Simulation summary

Formula & Symmetry & System & observed & Theory & Result \\
\hline
RbAgHfTe3 & P2_1/m & - & a = 8.953, b = 4.196, c = 10.817 Å (diffraction structure determination, on the paper's own axes) & PBEsol & unit-cell edge length a 9.019 Å; unit-cell edge length b 4.165 Å; c lattice constant 10.79 Å; crystallographic density D_x 6.694 g cm⁻³; mean NN distance 2.932 Å; lattice angle β of the conventional cell 112.4 deg \\
FeCoNi & Imm2 & - & - & PBEsol & unit-cell edge length a 2.442 Å; unit-cell edge length b 3.514 Å; c lattice constant 7.451 Å; crystallographic density D_x 9.010 g cm⁻³; mean NN distance 2.442 Å; smallest interatomic separation 2.442 Å \\
SiO2 & P6_322 & - & a = 5.01 Å (β-tridymite (intermediate)) & PBEsol & unit-cell edge length a 5.058 Å; c lattice constant 8.602 Å \\
HgZnSeTe & Pmm2 & tellurium-site bromine, 1 out of 8 & - & PBE & unit-cell edge length a 4.302 Å; unit-cell edge length b 4.396 Å; c lattice constant 6.356 Å; mean dopant–neighbour distance over the 4 closest atoms 2.964 Å; relative change in mean atomic volume 0.781 % \\
Hf3ZrO8 & Amm2 & hafnium-site vanadium (site 2 of 2), 1 out of 6 & - & PBEsol & unit-cell edge length a 3.556 Å; unit-cell edge length b 7.133 Å; c lattice constant 10.11 Å; mean dopant–neighbour distance over the 4 closest atoms 1.852 Å; relative change in mean atomic volume -1.639 % \\
NbTe4 & P4/mcc & - & a = 6.499, c = 6.837 Å (subcell of superstructure) & PBEsol & unit-cell edge length a 6.466 Å; c lattice constant 6.774 Å; crystallographic density D_x 7.075 g cm⁻³; mean NN distance 2.862 Å; average nearest-neighbor distance around Nb (CN = 8) 2.862 Å \\
CuSn3O4 & P4mm & tin-site silver (site 3 of 3), 1 out of 12 & - & rev-vdW-DF2 & unit-cell edge length a 3.854 Å; c lattice constant 8.699 Å; mean dopant–neighbour distance over the 4 closest atoms 2.465 Å; relative change in mean atomic volume -3.058 % \\
Sc2O3 & R-3c & - & Sc2O3 (Ia-3): density 3.864 g/cm³ (powder, given as specific gravity) & PBEsol & unit-cell edge length a 5.312 Å; c lattice constant 14.13 Å; crystallographic density D_x 3.979 g cm⁻³; mean NN distance 2.056 Å; smallest interatomic separation 2.056 Å \\
Sb2S2BrI & Pmn2_1 & - & - & PBE+D3(BJ) & unit-cell edge length a 3.995 Å; unit-cell edge length b 8.366 Å; c lattice constant 9.853 Å; crystallographic density D_x 5.189 g cm⁻³; mean NN distance 2.682 Å; mean layer spacing 8.366 Å \\
PtNiSi & F-43m & platinum-site copper, 1 out of 8 & - & PBEsol & unit-cell edge length a 5.465 Å; mean dopant–neighbour distance over the 4 closest atoms 2.347 Å; relative change in mean atomic volume -0.747 % \\
TaNbN2 & Pmm2 & - & - & PBE & unit-cell edge length a 2.891 Å; unit-cell edge length b 2.957 Å; c lattice constant 5.120 Å \\
InGaAlAs3 & Pm & - & - & r2SCAN & unit-cell edge length a 7.126 Å; unit-cell edge length b 4.112 Å; c lattice constant 10.07 Å; crystallographic density D_x 4.911 g cm⁻³; mean NN distance 2.483 Å; lattice angle β of the conventional cell 90.04 deg \\